First-principles data

Compound & Symmetry & Case & Method & Remark & Result & lab value \\
\hline
w-BN & #186 & - & rVV10 & - & frequency of the lowest Γ-point optical mode (negative values denote imaginary frequencies) 476.1 cm⁻¹; average lattice thermal conductivity at 300 K 561.5 W/m-K; κ$_L$ (⊥ c, 300 K) 575.0 W/m-K; phonon thermal conductivity along the c-axis at 300 K 534.8 W/m-K; mean phonon thermal conductivity κ$_{ph}$ at 300 K, excluding phonon-isotope scattering 1079 W/m-K & BN (P63/mmc): thermal conductivity 420 W/(m K) (in the basal plane, 295 K, time-domain thermoreflectance), thermal conductivity 4.8 W/(m K) (along c, 295 K, time-domain thermoreflectance); BN (phase not stated): thermal conductivity 60 W/(m K) (ceramic, 298 to 373 K) \\
CsRbAu2Te2Se4 & C2 & - & PET-OMat-S (machine-learned potential) & - & volume 35.2 Å³/atom & - \\
Rh3PtAl4 & Pmmm & - & HSE06 & - & D(E) averaged from about 0.2 eV below to about 0.2 eV above E$_F$ 0.214 states/eV per atom & - \\
rutile GeO$_2$ & #136 & +3.6% shear strain between [001] and [100] & MACE-MPA-0 (machine-learned potential) & without LO-TO splitting & highest optical phonon frequency at Γ 777 cm⁻¹ & unstrained GeO2 (rutile-type, P42/mnm): highest zone-centre phonon 873 cm⁻¹ (300 K, micro-Raman spectroscopy) \\